Calculated properties

At the HSE06 level, half-Heusler ZrCoBi shows a calculated E_gap of 1.32 eV. According to r2SCAN, monoclinic Ag2CdSiS4 in Pc has a calculated E_gap of 1.86 eV. Experiment gives Ag2CdSiS4 (Pmn21) a band gap of 2.56 eV (powder, diffuse reflectance). According to HSE06+D3, triclinic (NH4)2ThW6(S2)6(S6)S2Br8Cl6 in P-1 has a calculated E_gap of 3.03 eV. According to HSE06, triclinic La3Y3O8(NO3)2 in P-1 has a calculated E_gap of 3.41 eV.